Simulation summary

Formula, Space group, Functional, Result, measured
IrCo2Ni, Pmm2, DFT-PBE, crystal density 12.76 g/cm^3; mean NN distance 2.535 Å; cell length a 2.609 Å; unit cell dimension b 4.157 Å; unit-cell edge length c 4.427 Å; average nearest-neighbor distance at the 12-coordinate Ir site 2.576 Å, -
Mn2As, "P-62m, No. 189", DFT-PBE, crystal density 7.585 g/cm^3; mean NN distance 2.442 Å; cell length a 6.375 Å; unit-cell edge length c 3.448 Å; average nearest-neighbor distance at the 9-coordinate As site 2.503 Å, "a = 6.363, c = 3.678 Å (Fe2P type)"
MnCoPtCu, "Pmmm, No. 47", DFT-PBEsol, crystal density 12.54 g/cm^3; mean NN distance 2.564 Å; cell length a 3.611 Å; unit cell dimension b 3.640 Å; unit-cell edge length c 3.754 Å; average nearest-neighbor distance at the 12-coordinate Cu site 2.594 Å, -
Cd6SeTe5, "Cm, No. 8", DFT-PBEsol, crystal density 5.806 g/cm^3; mean NN distance 2.739 Å; cell length a 7.868 Å; unit cell dimension b 13.63 Å; unit-cell edge length c 7.869 Å; lattice angle β of the conventional cell 109.4 deg, -
Ca2ZrVS6, "P-3m1, No. 164", DFT-PBE, crystal density 3.037 g/cm^3; mean NN distance 2.503 Å; cell length a 6.615 Å; unit-cell edge length c 5.984 Å; average nearest-neighbor distance at the 9-coordinate Ca site 3.195 Å, -
CoRu, Cmme, DFT-PBE, crystal density 10.27 g/cm^3; mean NN distance 2.484 Å; cell length a 2.721 Å; unit cell dimension b 4.423 Å; unit-cell edge length c 8.599 Å; average nearest-neighbor distance at the 8-coordinate Ru site 2.601 Å, -
cubic BaZrO3, -, DFT-PBEsol, crystal density 6.277 g/cm^3; mean NN distance 2.264 Å; cell length a 4.182 Å; average nearest-neighbor distance at the 6-coordinate Zr site 2.091 Å, "density 6.23 g/cm³ (cubic perovskite, theoretical density), a = 4.19 Å"
Ni2NCl, "P42, No. 77", DFT-PBE, crystal density 4.761 g/cm^3; mean NN distance 1.913 Å; cell length a 6.913 Å; unit-cell edge length c 4.871 Å; mean first-shell distance at the Ni site 1.812 Å, -
B6NP3Sb2, "P3m1, No. 156", DFT-r2SCAN, crystal density 4.454 g/cm^3; mean NN distance 1.930 Å; cell length a 3.326 Å; unit-cell edge length c 16.17 Å; mean first-shell distance at the B site 2.035 Å, -
LaAgSb2, "P4/nmm, No. 129", DFT-PBEsol, crystal density 7.979 g/cm^3; mean NN distance 3.004 Å; cell length a 4.378 Å; unit-cell edge length c 10.65 Å; average nearest-neighbor distance at the 12-coordinate La site 3.376 Å, "a = 4.394, c = 10.868 Å (tetragonal layered, single crystal, 240 K, single-crystal X-ray diffraction)"
Co2GeSi, P4/mmm, DFT-PBE, crystal density 7.762 g/cm^3; mean NN distance 2.476 Å; cell length a 4.047 Å; unit-cell edge length c 2.855 Å; average nearest-neighbor distance at the 8-coordinate Co site 2.476 Å, -
Mg2MnFeO6, "P4/mmm, No. 123", DFT-PBEsol, crystal density 4.304 g/cm^3; mean NN distance 1.981 Å; cell length a 5.184 Å; unit-cell edge length c 3.666 Å; average nearest-neighbor distance at the 12-coordinate Mg site 2.592 Å, -
AgSb, "P63/mmc, No. 194", DFT-PBEsol, crystal density 8.315 g/cm^3; mean NN distance 2.820 Å; cell length a 4.380 Å; unit-cell edge length c 5.519 Å; average nearest-neighbor distance at the 8-coordinate Ag site 2.851 Å, -
Ag3Pb3AuSb, "Pmm2, No. 25", DFT-PBEsol, crystal density 11.04 g/cm^3; mean NN distance 2.903 Å; cell length a 4.587 Å; unit cell dimension b 8.960 Å; unit-cell edge length c 4.625 Å; mean first-shell distance at the Pb site 3.250 Å, -
Na2CaH2Cl2, "P4/mmm, No. 123", r²SCAN+D3(BJ), crystal density 1.655 g/cm^3; mean NN distance 2.515 Å; cell length a 4.143 Å; unit-cell edge length c 9.292 Å; average nearest-neighbor distance at the 8-coordinate Na site 3.000 Å, -
TiZrTe4, "P2/m, No. 10", rev-vdW-DF2, crystal density 6.387 g/cm^3; mean NN distance 2.810 Å; cell length a 6.580 Å; unit cell dimension b 3.837 Å; unit-cell edge length c 6.688 Å; lattice angle β of the conventional cell 90.11 deg, "c = 6.55 Å (X-ray diffraction, on the paper's own axes)"